First-principles data

revTPSS gives VPb2 (P6222) an average volume per atom of 22 Å³/atom.
PBE+D3(BJ) gives Li2ClI (P4mm) an average volume per atom of 22 Å³/atom.
PBE predicts that Hf2CSi (#166) (at 8 GPa) has an average volume per atom of 15 Å³/atom.
r2SCAN predicts that PbSn (#123) has an average volume per atom of 31 Å³/atom.
PBE predicts that ZrSi2N4 (#6) (-1% uniaxial strain along [100]) has an average volume per atom of 12 Å³/atom.
SevenNet-0 (machine-learned potential) gives Nd2MnO4 (#139) (remark: doubtful: it relaxed to a cell whose proportions differ from the given one's by over 8%) an average volume per atom of 14 Å³/atom.
PBEsol gives Sr2ZrNbO6 (#123) an average volume per atom of 14 Å³/atom.
PBEsol predicts that LuScGaN3 (#107) has an average volume per atom of 11 Å³/atom.
When unstrained NiSi (Pnma) is measured, the volume is 12.10 Å³/atom (diffraction). PBE predicts that MnP-type NiSi (-3% biaxial strain in the (001) plane) has an average volume per atom of 12 Å³/atom.
PET-OMAD-S+D3(BJ) (machine-learned potential) predicts that Hf4S7Se (#6) has an average volume per atom of 21 Å³/atom.
MEAM (force field) predicts that A15 V3Co has an average volume per atom of 13 Å³/atom.
GFN1-xTB (tight binding) predicts that InGaPAs (#115) (-3.6% biaxial strain in the (110) plane) has an average volume per atom of 24 Å³/atom.